Q: What does DFT (PBEsol) give for Co2Ni3Ru [P4/mmm]?
A: The net magnetization is 0.87 Bohr magnetons per atom.

Task: estimate the DFT (PBEsol) result for a Hf4MnFe3(110) slab [P4/mmm] (d_slab = 6.6 Å).
Answer: net magnetization 0.43 Bohr magnetons per atom

Task: estimate the DFT (r2SCAN) result for the (110) surface of NpTe [Fm-3m] (6.5 Å film).
Answer: net magnetization 2.42 Bohr magnetons per atom

Task: estimate the hybrid DFT (HSE06) result for TiTa2Se4 [C2/m].
Answer: net magnetization 0.29 Bohr magnetons per atom

Q: What does MS-B86bl give for quaternary Heusler MnRhCoSn [F-43m]?
A: The net magnetization is 1.27 Bohr magnetons per atom.
Experiment gives it a saturation moment per atom of 1.208 μB (5 K, SQUID magnetometry).

Task: estimate the mBEEF result for Ce6CoSn2 [P-62m] (remark: doubtful).
Answer: net magnetization 0.84 Bohr magnetons per atom

Task: estimate the DFT (PBEsol) result for the (110) surface of CrRh [P4/mmm] (5.5 Å film) (remark: doubtful).
Answer: net magnetization 0.54 Bohr magnetons per atom

Task: estimate the DFT (r2SCAN) result for FePd4Co2Pt2 [C2/m].
Answer: net magnetization 1.06 Bohr magnetons per atom

Q: What does PBEsol+U give for ScInCrF6 [C2]?
A: The net magnetization is 0.44 Bohr magnetons per atom.

Task: estimate the hybrid DFT (HSE06) result for a ScMnRuSi2(100) slab [I-4m2] (d_slab = 5.8 Å).
Answer: net magnetization 0.67 Bohr magnetons per atom

Q: What does v2-sregTM give for an isolated sheet of MnSnSe4 [C2/m] (1-layer slab)?
A: The net magnetization is 0.49 Bohr magnetons per atom.

Q: What does vdW-DF-cx give for CoC4N6 [P42/mnm]?
A: The net magnetization is 0.27 Bohr magnetons per atom.